monoclinic Ba1 S2 in C2/c by DFT (r2SCAN) => V/N 29.8 Å^3/atom [measured: volume = 29.04 Å³/atom (diffraction)]